DFT results

RhCuAl₄ in I422 | r2SCAN meta-GGA (remark: doubtful: it includes the strain energy of another functional's geometry) | heat of formation -0.43 eV/atom
tetragonal WO3 in P4/ncc | DFT (PBEsol) (remark: without LO-TO splitting) | highest phonon wavenumber at q = 0 (without LO–TO splitting) 1060 cm⁻¹
Sn₃Ge₂Si in Cm, uniaxial [100] strain of -2.4% | PET-MAD-S 1.6 (machine-learned potential) | strain energy 4.205 meV per atom | tension-positive uniaxial stress -2.024 GPa
FeCl₂ (iron dichloride) in C2/m, +1.5% [010] uniaxial strain, lateral dimensions fixed | rev-vdW-DF2 (remark: not the ground state) | net spin moment 0.00 μB per atom; vs lab value: unstrained FeCl2 (R-3m): saturation moment per atom = 1.467 μB (single crystal, in a saturating field, 4.2 K, saturation magnetisation above the metamagnetic transition)
W in Im-3m | r2SCAN meta-GGA | c44 147.6 GPa | Voigt-Reuss-Hill Poisson ratio ν_VRH 0.292 | longitudinal sound velocity vl (polycrystalline) 5.296 km s⁻¹ | polycrystalline transverse sound velocity 2.868 km s⁻¹ | elastic Debye temperature θD 380.4 K; vs lab value: C44 = 160.7 GPa (single crystal, 300 K, adiabatic), Poisson's ratio = 0.284 (bcc, 293 K), longitudinal speed of sound = 5.15 km/s, transverse speed of sound = 2.89 km/s (polycrystal, 295 K), Debye temperature = 383 K (compiled low-temperature limit)
CuZn₂O₃ in P3m1 | DFT (PBE) | heat of formation -1.07 eV/atom
Cd2HgZnS4 in P3m1, -3% uniaxial strain along [11-20] | DFT (PBEsol) | cell length a 4.053 Å | lattice parameter c 13.41 Å | crystal density 5.514 g/cm^3 | mean NN distance 2.443 Å | shortest Cd–X distance (X in the first shell) 2.499 Å | longest Cd bond length in the first coordination shell 2.519 Å
ordered MgGe₀.₅Si₀.₅N₂ in Pc, +2.25% [100] uniaxial strain, lateral dimensions fixed | PBE0 | calculated VBM–CBM gap 5.65 eV
Al₃NPAs in P3m1 | DFT (PBEsol) | K0 94 GPa
La₂PbTiO₆ in R3̄ | DFT-LDA (remark: doubtful) | mh* (harmonic average over directions) 0.819 mₑ
MnBr₂ (manganous bromide) in C2/m, 3 GPa | DFT-LDA | mean atomic volume 22.5 Å3/atom
LuNaSSe in I4₁md | r2SCAN+D3(BJ)-ATM | static dielectric constant 17.0
pyrargyrite (Ag3SbS3) in R3c, at 1 GPa | PET-OMat-S (machine-learned potential) | mean atomic volume 22.6 Å3/atom; vs lab value: Ag3SbS3 (R3c) at ambient pressure: volume = 21.94 Å³/atom (diffraction)
SnPbSi₂Ge₄ in I4̄, biaxially strained by +1% in the (001) plane | PET-OMat-S (machine-learned potential) | mean atomic volume 26.4 Å3/atom
VWSi₄ in Cmmm | DFT (PBE) | density of states within about 0.2 eV of the Fermi energy 0.324 states/eV per atom
PbCaF4 in R-3m | r2SCAN meta-GGA (remark: doubtful: it includes the strain energy of another functional's geometry) | heat of formation -3.40 eV/atom
AgCu₂Al in R3m | PET-OMAD-S (machine-learned potential) | arithmetic mean of the Voigt and Reuss shear moduli 25.46 GPa | Hill Young's modulus EH 71.63 GPa | c11 209.7 GPa | c12 99.10 GPa | c13 75.92 GPa | c33 231.2 GPa
BiSbTe₃ in R3m | PBE+D3(BJ) | cell length a 4.329 Å | lattice parameter c 30.10 Å | crystal density 7.277 g/cm^3 | mean NN distance 3.062 Å | shortest Bi–X distance (X in the first shell) 3.063 Å | longest Bi bond length in the first coordination shell 3.232 Å
VNbO₄ in P4̄2₁m, magnetic ordering: ferromagnetic | DFT (PBEsol) | cell length a 4.679 Å | lattice parameter c 5.895 Å | crystal density 5.349 g/cm^3 | mean NN distance 1.964 Å
vacancy-ordered double perovskite cesium chlorostannate in Fm3̄m | GW (G0W0 from PBE) | calculated minimum direct band gap 5.150 eV; vs lab value: optical gap = 3.97 eV (cubic vacancy-ordered double perovskite, powder, UV-visible reflectance/absorption)
chalcopyrite MgSnAs₂ | DFT (PBEsol) | arithmetic mean of the Voigt and Reuss shear moduli 21.53 GPa | Hill Young's modulus EH 56.69 GPa | c11 70.02 GPa | c12 41.72 GPa | c13 42.83 GPa
PtAgCuAl in Pmmm | DFT-LDA | mean atomic volume 13.9 Å3/atom
AuCu3-type ThSn₃ | PET-MAD-S 1.6 (machine-learned potential) (remark: without LO-TO splitting) | highest phonon wavenumber at q = 0 (without LO–TO splitting) 137 cm⁻¹
Ba₂ZrPbO₆ in P4/mmm, uniaxial [001] strain of +1.5% | PW91 | calculated VBM–CBM gap 0.00 eV